Xe (xenon) (space group Fm-3m, #225), at 4.5 GPa by LDA => CBM effective mass 0.44 m_0
GaAlBP3 (space group Cm, #8) by r2SCAN => speed of sound (longitudinal, polycrystalline) 7.953 km s⁻¹, v_t (polycrystal) 4.766 km s⁻¹, Debye temperature from elastic constants 608.5 K
Sr3CaMg4O8 (space group Pm) by PBEsol => CBM effective mass 0.36 m_0
Pb2LaBiO6 (space group C2/m, #12) by r2SCAN => density 8.641 g/cm3, mean distance to the closest neighbouring atom 2.210 Å, a 10.30 Å, b lattice parameter 6.040 Å, lattice parameter c 6.380 Å, angle β between the conventional lattice vectors a and c 123.8 deg
YSc2InN (space group P4/mmm, #123) by PBEsol => K_0 106 GPa
Y4PbPTe2 (space group Imma, #74) by PET-OMAD-S (machine-learned potential) => K_0 71 GPa
Ag2Zn2AlGaSe6 (space group P1, #1), uniaxial strain ∥ [010]: -3% by HSE06 => a 7.129 Å, b lattice parameter 6.886 Å, lattice parameter c 7.238 Å, density 5.258 g/cm3, mean distance to the closest neighbouring atom 2.432 Å, d_min(Ag–first shell) 2.638 Å
Be2HgZn2Se5 (space group R3m, #160), uniaxial strain ∥ [11-20]: +0.75% by r2SCAN => a 3.918 Å, lattice parameter c 48.92 Å, density 5.671 g/cm3, mean distance to the closest neighbouring atom 2.352 Å, d_min(Hg–first shell) 2.600 Å, maximum distance from Hg to its first-shell neighbors 2.624 Å
ZrRhPdPt (space group Pmmm, #47) by PBEsol => DOS near E_F (about ±0.2 eV) 0.743 states/eV per atom, mean magnitude of the group velocity on the Fermi surface 3.382 10⁵ m/s, VRH shear modulus G 110.3 GPa, aggregate Young's modulus Y (VRH) 285.2 GPa, ν_H 0.293, speed of sound (longitudinal, polycrystalline) 5.315 km s⁻¹
SrCa2Te3 (space group P-3m1) by PBEsol => K_0 39 GPa
Sc3Sb2Te (space group C2/m, #12), C2/m ordering by SCAN+rVV10 (remark: doubtful: it includes the strain energy of another functional's geometry) => formation energy from the elements -1.1 eV per atom
Ba4MnCuSi6 (space group Fmm2, #42) by PBEsol (remark: not the ground state) => speed of sound (longitudinal, polycrystalline) 4.795 km s⁻¹, v_t (polycrystal) 2.873 km s⁻¹, Debye temperature from elastic constants 325.0 K
TiSi (titanium monosilicide) (space group P4/mmm, #123) by PBEsol (remark: doubtful) => mean magnitude of the group velocity on the Fermi surface 4.937 10⁵ m/s
MnTeO3 (manganese tellurite) (space group P21/c, #14) by MS2 (remark: not the ground state) => largest atomic spin magnetic moment 4.489 Bohr magnetons
Zr12Cu3Ni (space group I4/mmm) by PBEsol => atomic volume 19 Å3/atom
LaPdAl (space group P-6m2, #187) by PBEsol+DMFT => max. long-lived d moment (PM state) 0.008 Bohr magnetons, largest instantaneous d-shell moment m_inst 0.712 Bohr magnetons, quasiparticle mass renormalization 1.004
In5AsSb4 (space group R3m, #160), (0001) biaxial strain, ε = +4.5% by PBEsol => DOS near E_F (about ±0.2 eV) 0.092 states/eV per atom, strain energy 34.66 meV/atom, average in-plane stress (tensile positive) 3.447 GPa
AuCu2Al3 (space group P4/mmm, #123) by HSE06 (remark: doubtful: it includes the strain energy of another functional's geometry) => formation energy from the elements -0.2 eV per atom
CaMgMn4O10 (space group Amm2, #38) by r2SCAN+rVV10 (remark: not the ground state) => calculated band gap 0.4 eV
TiAg2Al (space group P4/mmm, #123) by HISS => calculated band gap 0.0 eV
BaIrPb (space group P4/nmm, #129) by HSEsol => DOS near E_F (about ±0.2 eV) 0.496 states/eV per atom
TiCoSi (space group Pnma, #62), uniaxial strain ∥ [100]: -2% by CHGNet 0.3.0 (machine-learned potential) => atomic volume 13 Å3/atom
BiTlF6 (space group Fm-3m, #225), uniaxial strain ∥ [001]: +1.2% by HLE17 => CBM effective mass 0.51 m_0
ZnWO4 (zinc tungstate) (space group Pnc2, #30) by PET-OMAD-S (machine-learned potential) => atomic volume 11 Å3/atom [measured: ZnWO4 (P2/c): volume 11.07 Å³/atom (293 K, diffraction)]